crystal & symmetry & system & functional & remark & result & experiment \\
\hline
B11 TiAu & P4/nmm & neutral B interstitial, gold-rich, 32 atoms/cell & DFT (PBE) & - & formation energy 1.2 eV & - \\
tetragonal intermetallic Mn2CoAu & P4/mmm & - & SevenNet-0 (machine-learned potential) & not the ground state; doubtful: it relaxed to a cell whose proportions differ from the given one's by over 8% & lowest optical phonon at the zone centre (negative if imaginary) 88.00 cm⁻¹ & - \\
costibite (cobalt antimony sulfide) & - & - & MACE-MPA-0 (machine-learned potential) & - & formation energy -0.4 eV/atom & - \\
triclinic C1 Hf2 N1 & P-1 & - & DFT (r2SCAN) & - & lattice constant a 3.244 Å; lattice constant b 5.613 Å; lattice constant c 5.616 Å & - \\
LaYSi & I4/mmm & (100) surface, 4.4 Å film & DFT (PBEsol) & - & mean distance to the nearest neighbour 2.897 Å; distance between the film's outermost nuclei 3.534 Å; shortest distance between two atoms 2.807 Å & - \\
monoclinic scandium indium tantalum oxide (ScInTa2O8) & P2 & - & hybrid DFT (HSE06) & doubtful: it includes the strain energy of another functional's geometry & energy of mixing from InTaO4 and ScTaO4 in the P2/c structure 3.666 meV/atom & - \\
cubic boron phosphide & - & P-site Si, 1 of 27 replaced & DFT (r2SCAN) & doubtful & substitution energy 2.0 eV & - \\
trigonal intermetallic Ru3TiAl2 & P-3m1 & - & MS2 & doubtful: it includes the strain energy of another functional's geometry & energy of mixing from RuAl and RuTi in the Pm-3m structure -53.83 meV/atom & - \\
alpha-molybdic oxide & Pnma & isolated sheet, 1L nanosheet & optB88-vdW & - & ionization potential 8.7 eV & MoO3 (Pnma): ionisation energy 9.5 eV \\
wurtzite cadmium(II) sulfide & - & S-site Br, x_Br = 25% & hybrid DFT (HSE06) & doubtful & net spin moment of the cell 0.125 μB; largest spin moment on one atom 0.030 μB & - \\
W3MoTe8 & Pm & - & PBE+D3(BJ) & - & volume 25 Å³/atom & - \\
monoclinic ordered WSe1.5S0.5 & Cm & - & PBE+D3(BJ) & - & lattice constant a 25.93 Å; lattice constant b 3.249 Å; lattice constant c 5.622 Å; density 9.143 g/cm³; mean distance to the nearest neighbour 2.471 Å; β of the conventional cell 102.4 ° & - \\
orthorhombic platinum nickel aluminum arsenide (PtNiAlAs) & Pmn21 & (1 0 0) surface, 5.6 Å thick film & DFT (PBE) & - & work function 4.8 eV & - \\
tetragonal Fe2As (diiron arsenide) & P4/nmm & (0 0 1) surface, 17.3 Å thick film & DFT (PBEsol) & - & magnetic moment 1.1 μB/atom & - \\
trigonal ordered SnS0.5Se1.5 & P3m1 & Sn-site Nb (next to 6 Se), 1 of 8 replaced & PBE+D2 & - & theoretical gap between filled and empty levels 0.000 eV & - \\
trigonal intermetallic Co2NiCu3 & P-3m1 & - & SCAN & - & density of states within about 0.4 eV of the Fermi level 0.632 states/eV per atom; spin polarisation near the Fermi level -56.63 %; largest spin moment on one atom 1.950 μB & - \\
trigonal cadmium mercury selenide (CdHg2Se3) & P3m1 & neutral Hg-site vacancy (site 1 of 2), 24 atoms per supercell, pure elements as reference & LAK & doubtful: it includes the strain energy of another functional's geometry & formation energy 1.6 eV & - \\
cinnabar-type CdTe & P3121 & - & DFT (PBE) & - & theoretical gap between filled and empty levels 0.000 eV & - \\
VSnO4 & Cmmm & (100) surface, 9.7 Å film & vdW-DF-C09 & doubtful: it includes the strain energy of another functional's geometry & surface energy 1.5 J/m2 & - \\
monoclinic ordered In0.5Al0.25Ga0.25S0.75Se0.25 & Pm & - & DFT (PBEsol) & - & static dielectric constant 18 & - \\
TaNb3N4 & Pmm2 & neutral N vacancy (next to 5 Nb and 1 Ta), 32-atom cell, from the pure elements & DFT (PBEsol) & - & formation energy 4.9 eV & - \\
orthorhombic intermetallic Ti4PtAl7 & Pmmm & neutral Ti-site vacancy (next to 10 Al and 2 Ti), 24 atoms per supercell & DFT (PBE) & - & density of states within about 0.4 eV of the Fermi level 0.609 states/eV per atom & - \\
orthorhombic intermetallic Fe2PtCo & Pmmm & - & rSCAN & - & magnetic moment 2.0 μB/atom & - \\
rock-salt titanium mononitride & Fm-3m & (0 0 1) surface, 8.5 Å thick film & DFT (PBE) & - & surface energy 1.3 J/m2 & - \\
L1₀-ordered AgAu & - & - & r²SCAN+rVV10 & - & theoretical band gap 0.0 eV & - \\
orthorhombic CsPbBr3 (cesium lead tribromide) & Pnma & (0 1 0) surface, 6.7 Å thick film & MACE-MPA-0 (machine-learned potential) & - & surface energy 0.2 J/m2 & - \\
1T-hafnium disulphide & - & S-site N, 16.7% N-doped, under +3% (0001) epitaxial strain & optB88-vdW & - & theoretical widest gap near the Fermi level 1.786 eV; theoretical gap between filled and empty levels 0.000 eV & undoped HfS2 (P-3m1): band gap 2.02 eV (300 K, transmittance and thermoreflectance) \\
Nb3Au & Pm-3n & Li substituting for Au, 1 in 8 & DFT (PBE) & - & substitution energy 1.6 eV & - \\
orthorhombic intermetallic WCuAl4 & Cmme & Cu-site Fe, 1 of 6 replaced & DFT (PBEsol) & - & substitution energy -0.6 eV & - \\
trigonal yttrium copper zinc phosphide (YCuZnP2) & P3m1 & - & DFT (PBEsol) & - & lattice constant a 3.921 Å; lattice constant c 6.455 Å & - \\
InP (indium(III) phosphide) & - & (110)-oriented film, around 12 angstroms thick, outermost phosphorus swapped out for nitrogen & DFT (PBE) & - & ionization potential 4.5 eV & - \\
hexagonal iron vanadium telluride (FeVTe4) & P-6m2 & neutral Te-site vacancy (next to 3 V), 24 atoms per supercell, pure elements as reference & rev-vdW-DF2 & - & formation energy 1.6 eV & - \\